DFT results

[r2SCAN+D3(BJ)] monoclinic Zr2TiS2Se4 (C2/m, #12), +2.25% biaxial strain in the (010) plane: E(ε) − E(0) = 6.156 meV/atom, average in-plane normal stress (+ tensile, − compressive) = 1.783 GPa
[r2SCAN+SOC] tau-AlMn: calculated band gap = 0.00 eV
[vdW-DF2] SrHfV2O8 (C2/m), +1.5% uniaxial strain along [001]: E(ε) − E(0) = 0.781 meV/atom, σ (uniaxial, tension positive) = 1.149 GPa
[r2SCAN meta-GGA] In2MnCdF6 (Fm-3m), on the lattice of In2MnZnF6: magnetic moment = 0.50 μ_B/atom
[DFT-LDA] hexagonal Pd5Co (P-62m, #189): calculated band gap = 0.00 eV
[PET-OMat-S (machine-learned potential)] rhombohedral BaCN2 (R-3m, #166): average volume per atom = 21.1 Å³/atom
[DFT (PBEsol)] rhombohedral AlGa4PAs4 (R3m, #160): v_t (polycrystal) = 3.038 km s⁻¹, Debye temperature from elastic constants = 357.3 K
[r2SCAN+rVV10] ScIr2Pb (Fm-3m): average volume per atom = 17.4 Å³/atom
[DFT-LDA] tetragonal RuPd2Sc3 (P4/mmm, #123) (remark: doubtful: it includes the strain energy of another functional's geometry): enthalpy of formation = -0.83 eV atom⁻¹
[DFT (PBEsol)] monoclinic PbCdCu2S2Se2 (C2, #5): lowest zone-center optical phonon frequency (negative if imaginary) = 52.25 cm^-1
[r2SCAN meta-GGA] tetragonal Al3Ir4W (P4/mmm, #123): average volume per atom = 13.7 Å³/atom
[HSE06 hybrid DFT] RbCu2VS4 (Ama2): calculated band gap = 2.19 eV [observed: band gap = 1.45 eV (optical measurement)]
[HSE06+D3(BJ)] monoclinic BiS2 (C2/m, #12): calculated smallest valence-to-conduction band gap at the same k-point = 1.859 eV
[RPA@r2SCAN] Ta2ZrCN2 (P3m1): enthalpy of formation = -1.11 eV atom⁻¹
[r2SCAN meta-GGA] tetragonal FeSr2O2F2 (I4/mmm, #139), -3.6% uniaxial strain along [110]: a-axis length = 3.942 angstrom, c-axis lattice parameter = 13.01 angstrom, calculated density = 4.950 g/cm^3, mean nearest-neighbour distance = 2.254 angstrom, distance from fluorine to the closest atom in its first coordination shell = 2.466 angstrom, first-shell F bond distance (max.) = 2.847 angstrom
[SevenNet-0 (machine-learned potential)] tetragonal Cs4OBrI (I4mm, #107): elastic stiffness coefficient c11 = 19.26 GPa, elastic stiffness coefficient c12 = 4.32 GPa, elastic stiffness coefficient c13 = 6.23 GPa, elastic stiffness coefficient c33 = 18.08 GPa, elastic stiffness coefficient c44 = -0.07 GPa
[MACE-MPA-0+D3(BJ) (machine-learned potential)] Zn2OS (I-42d): average volume per atom = 15.3 Å³/atom
[PBEsol+D3(BJ)] hexagonal SnNaP (P63mc, #186): enthalpy of formation = -0.32 eV atom⁻¹
[HSE06 hybrid DFT] hexagonal Hg3Pt2Sr (P6/mmm, #191), +2.25% shear strain between [0001] and [11-20]: lowest zone-center optical phonon frequency (negative if imaginary) = 28.55 cm^-1
[PBE0-1/3] Cs5H3F2 (C2/m), -2.4% biaxial strain in the (001) plane: calculated smallest valence-to-conduction band gap at the same k-point = 5.152 eV
[DFT (PBEsol)] Rb3WO3F3 (R3), +1.5% shear strain between [1-100] and [11-20]: lowest zone-center optical phonon frequency (negative if imaginary) = 52.98 cm^-1, direction-averaged optical dielectric constant = 2.538, long-wavelength refractive index n_∞ averaged over polarisation directions = 1.593
[HSE06 hybrid DFT] HfTiCN (I41md): calculated band gap = 0.00 eV
[HLE17] tetragonal ZrBaO3 (I4/mcm, #140), +1.5% shear strain between [110] and [001]: calculated smallest valence-to-conduction band gap at the same k-point = 3.573 eV [observed: unstrained ZrBaO3 (cubic perovskite, Pm-3m): smallest direct gap = 4.86 eV (UV-visible transmittance)]
[PBEsol+D3(BJ)] tetragonal Sn2CaSb (P4/mmm, #123): near-Fermi-level density of states (DOS, window half-width ≈ 0.2 eV) = 0.523 states/eV per atom